formula & symmetry & system & method & remark & result & observed \\
\hline
HgK2SeTe & P21/m & - & DFT (LDA) & - & hole effective mass (harmonic mean over directions) 0.263 m_e & - \\
AgCs2I6La(10-10) & P-3m1 & film thickness 7.2 Å & PBEsol+D3 & - & computed minimum direct band gap 2.798 eV & - \\
Cs2Ni3S4 & P63/mmc & Li_{Ni}, site fraction 1/12 & DFT-PBEsol & doubtful: the moment doesn't fit the electron count, so bands are partly filled on this k-mesh & total spin magnetic moment of the cell 0.834 Bohr magnetons; maximum local spin moment 0.224 Bohr magnetons & - \\
CoSnY & Pnma & - & DFT-r2SCAN & - & unit cell dimension a 7.311 angstrom; cell length b 4.533 angstrom; lattice parameter c 7.274 angstrom; density 7.345 g/cm³; ⟨d_NN⟩ 2.681 angstrom; smallest interatomic separation 2.589 angstrom & - \\
Y2IrPd3Ga4 & P-4m2 & Zn substituting for Ga (site 2 of 3), 1 in 12 & r²SCAN+SOC & - & electronic DOS in a window of about ±0.4 eV centered on the Fermi energy 0.512 states/eV per atom & - \\
KRbS(100) & Pnma & film thickness 12.2 Å & DFT-r2SCAN & - & IP 2.62 eV & - \\
Al8Mo3 & C2/m & Si_{Al} (site 2 of 4), site fraction 1/24 & DFT-PBEsol & - & substitution energy 0.14 eV & - \\
TiVCl6 & C2/m & Cd substituting for V, 1 in 4 & r²SCAN+D3(BJ) & - & unit cell dimension a 6.149 angstrom; cell length b 10.64 angstrom; lattice parameter c 6.010 angstrom; average of the 6 shortest interatomic distances from the doping site 2.627 angstrom; relative change in volume per atom 2.442 % & - \\
Cl3Li2Tl(010) & Immm & film thickness 7.7 Å & vdW-DF-C09 & - & surface energy γ 0.32 J m⁻² & - \\
potassium astatide (KAt) & Fm-3m & (001) surface plane, film thickness 14.4 Å & DFT-r2SCAN & - & surface energy γ 0.10 J m⁻² & - \\
La3RhNi2Sn3 & P-62m & (10-10) surface, 19.2 Å film & DFT-r2SCAN & - & electronic DOS in a window of about ±0.2 eV centered on the Fermi energy 0.432 states/eV per atom & - \\
NaTlS3 & Cm & - & r²SCAN+SOC & - & computed largest spacing between adjacent energy levels near the Fermi level 1.185 eV; computed energy of the lowest unoccupied state relative to the highest occupied state 1.185 eV & - \\
Al4AsP3 & Pmm2 & neutral V_{Al} (next to 4 P), 32-site supercell, all Δμ = 0 relative to the elemental phases & SevenNet-l3i5 (machine-learned potential) & - & E_f 3.51 eV & - \\
S2Se6Sn3Ti & - & 2D sheet & DFT-r2SCAN & - & IP 6.26 eV & - \\
LaRuRhAs2 & I-4m2 & neutral Rh vacancy, 25-atom cell & DFT-HSE06 & - & electronic DOS in a window of about ±0.4 eV centered on the Fermi energy 0.366 states/eV per atom & - \\
Hf3MgPd12 & P4/mmm & Co_{Pd} (site 1 of 5), site fraction 1/24 & DFT-PBEsol & - & electron spin polarization in an energy window around E_F -42.45 %; total spin magnetic moment of the cell 2.531 Bohr magnetons; maximum local spin moment 1.871 Bohr magnetons & - \\
Ag5Au6Ge(010) & C2/m & film thickness 8.6 Å & DFT-PBEsol & - & computed bandgap energy 0.00 eV & - \\
As2Ga5P3(100) & C2 & film thickness 13.1 Å & DFT-PBEsol & - & IP 4.95 eV & - \\
Y6RuIn2 & P31m & Ge substituting for In, 1 in 6 & MACE-MPA-0 (machine-learned potential) & - & substitution energy -0.88 eV & - \\
Pb3CdSn2Te6 & Pm & neutral Te vacancy (next to 2 Cd, 2 Pb and 2 Sn), 24-atom cell, from the pure elements & TM & doubtful: it includes the strain energy of another functional's geometry & E_f 2.09 eV & - \\
InNi6Sc8Sn & P2/m & - & DFT-r2SCAN & doubtful: the k-mesh, or the interpolation on it, may be too coarse & unit cell dimension a 7.979 angstrom; cell length b 4.605 angstrom; lattice parameter c 7.980 angstrom & - \\
MoNb3Ta & P-1 & - & r²SCAN+SOC & doubtful: it includes the strain energy of another functional's geometry & formation energy -0.07 eV atom⁻¹ & - \\
barium disulfide (BaS2) & C2/c & (010) surface plane, film thickness 7.0 Å & DFT-PBEsol & - & IP 3.40 eV & - \\
magnesium ditantalate (MgTa2O6) & P42/mnm & Cu_{Mg}, site fraction 1/4 & DFT-r2SCAN & - & total spin magnetic moment of the cell 1 Bohr magnetons; maximum local spin moment 0.714 Bohr magnetons & - \\
F6Hg2Nb & P-31m & neutral V_{Hg}, calculated in a cell of 27 atoms & DFT (LDA) & - & electronic DOS in a window of about ±0.4 eV centered on the Fermi energy 0.064 states/eV per atom & - \\
AuBa(100) & Pnma & film thickness 8.3 Å & DFT-HSE06 & - & work function φ 2.02 eV & - \\
Pb3O4 & Pbam & Ga substituting for Pb (site 2 of 2), 1 in 12 & DFT-r2SCAN & - & computed largest spacing between adjacent energy levels near the Fermi level 1.213 eV; computed energy of the lowest unoccupied state relative to the highest occupied state 0.000 eV & undoped Pb3O4 (P42/mbc): band gap 2.1 eV (diffuse reflectance spectroscopy) \\
SSb2SeTe & - & neutral Se_{S} (site 2 of 2) in a sheet, calculated in a cell of 20 atoms & DFT-HSE06 & - & computed largest spacing between adjacent energy levels near the Fermi level 0.870 eV; computed energy of the lowest unoccupied state relative to the highest occupied state 0.870 eV & - \\
Al2Cu3Pd4(10-11) & P-3m1 & film thickness 9.9 Å & DFT-PBEsol & doubtful & electronic DOS in a window of about ±0.2 eV centered on the Fermi energy 0.425 states/eV per atom & - \\
AgY5Zn2 & Fmmm & neutral V_{Y} (15-fold site), calculated in a cell of 32 atoms & DFT-HSE06 & - & electronic DOS in a window of about ±0.4 eV centered on the Fermi energy 0.881 states/eV per atom & - \\
Cd7STe6 & R3m & Ga substituting for Cd (site 5 of 7), 1 in 21 & DFT-PBEsol & doubtful & substitution energy 0.67 eV & - \\
Ce2N2Se & P-3m1 & - & DFT-HSE06 & - & unit cell dimension a 3.900 angstrom; lattice parameter c 6.915 angstrom; density 7.058 g/cm³; ⟨d_NN⟩ 2.405 angstrom; smallest interatomic separation 2.242 angstrom & c = 7.048 Å (single crystal, single-crystal X-ray diffraction) \\